Simulation summary

When B3Al2P2Sb3 (R3m) is calculated with PET-MAD-S 1.6 (machine-learned potential), the wavenumber of the lowest-lying optical phonon at the Brillouin zone centre (negative if imaginary) is 61.05 cm⁻¹.

We ran OFR2 on GaNi2Y (P6_3/mmc) and found that its V/N is 15.9 A^3/atom.

When Cd2Zn2STe2Se (Pm) is calculated with PET-MAD-S 1.6 (machine-learned potential), the G_H is 19.62 GPa, the VRH-averaged elastic modulus E is 51.89 GPa, the highest Gamma-point phonon wavenumber of the calculated cell is 264.3 cm⁻¹, the mixing energy relative to Cd2Zn2STe3 and Cd2Zn2SSe3 in the Amm2 structure is 15.86 meV atom⁻¹, the VRH Poisson's ratio is 0.322 and the longitudinal acoustic velocity (polycrystalline average) is 3.719 km s⁻¹.

We ran HSE on Bi2Mn2BaO (P4/mmm) and found that its largest local spin magnetic moment μ_spin is 4.095 μ_B.

When TaOs2In (Fm-3m) is calculated with MACE-MPA-0 (machine-learned potential) (remark: without LO-TO splitting), the highest optical phonon frequency at Γ is 178 cm⁻¹.

When TaWGe2Si2 (Amm2) is calculated with HSE, the near-Fermi-level density of states (DOS, window half-width ≈ 0.2 eV) is 0.205 states/eV per atom.

When ZrZnO3 (R3c) is calculated with HSE06+BSE, the 589 nm refractive index with excitonic contributions included is 2.224.

When AlGaInN3 (P3m1) (uniaxially strained by -1% along [0001]) is calculated with r²SCANh, the calculated bandgap is 1.94 eV.

We ran PET-OMat-S (machine-learned potential) on GaAlSe2 (Pnma) and found that its V/N is 25.5 A^3/atom.

When NiLa2Si (R3m) (fixed La2NiGa cell) is calculated with GGA-PBEsol, the calculated bandgap is 0.00 eV.

We ran GGA-PBEsol on ordered HfSi0.5Ge0.5O4 (I-4m2) and found that its V/N is 11.2 A^3/atom.

We ran DD-r²SCANH on InScTe3 (P2_1/m) and found that its calculated smallest valence-to-conduction band gap at the same k-point is 1.447 eV.

We ran PBEsol+DMFT on AlNiZr (P6_3/mmc) and found that its largest lasting magnetic moment of any d shell in the paramagnetic regime is 0.057 μ_B, its max. instantaneous d moment is 1.045 μ_B and its quasi-particle mass in units of the bare band mass is 1.139.

When Au2Ag2Al (I4/mmm) is calculated with GGA-PBEsol, the ab-plane ρ × λ is 9.195 10⁻¹⁶ Ω m², the ρλ along the c-axis is 11.86 10⁻¹⁶ Ω m² and the VRH Poisson's ratio is 0.420.

We ran HSE on AlLu3C (Pm-3m) (fixed Sc3AlC cell) and found that its calculated bandgap is 0.00 eV.

We ran GGA-PBEsol on Cd4SnTe5 (Immm) and found that its wavenumber of the lowest-lying optical phonon at the Brillouin zone centre (negative if imaginary) is 37.65 cm⁻¹.

When Al3Pd2Y (P6/mmm) ((10-10)-plane biaxial strain: +3%, cell clamped out of plane) is calculated with PBEsol+SOC, the near-Fermi-level density of states (DOS, window half-width ≈ 0.2 eV) is 0.435 states/eV per atom.

When Sr2Ca2SbBiO (I4mm) is calculated with BLYP, the V/N is 29.8 A^3/atom.

We ran r²SCAN on InCaSrNaBr6 (R3) and found that its heat of formation is -2.01 eV/atom.

We ran PET-MAD-S 1.6 (machine-learned potential) on AlGaSrS4 (P4/nbm) and found that its G_H is 23.79 GPa, its VRH-averaged elastic modulus E is 59.44 GPa, its C11 is 61.37 GPa, its C12 is 23.14 GPa, its C13 is 19.56 GPa and its C33 is 120.4 GPa.

We ran GGA-PBEsol on Sc2ZrMg (Pmm2) and found that its V/N is 22.7 A^3/atom.

Measurements on unstrained Fe3Ge (P63/mmc) find a volume of 12.21 Å³/atom (diffraction). When L12 Fe3Ge (+1.6% biaxial strain parallel to (001)) is calculated with BLYP, the V/N is 12.8 A^3/atom.

When PbZnK2O4 (P2/m) (fixed K2CdPbO4 cell) is calculated with evGW@r²SCAN, the calculated bandgap is 2.59 eV.

In the lab, unstrained S (Fddd) shows a band gap of 2.65 eV (direct). We ran HSE06+D3 on S (P3221) (+2.4% shear strain between [1-100] and [11-20]) and found that its calculated bandgap is 3.45 eV.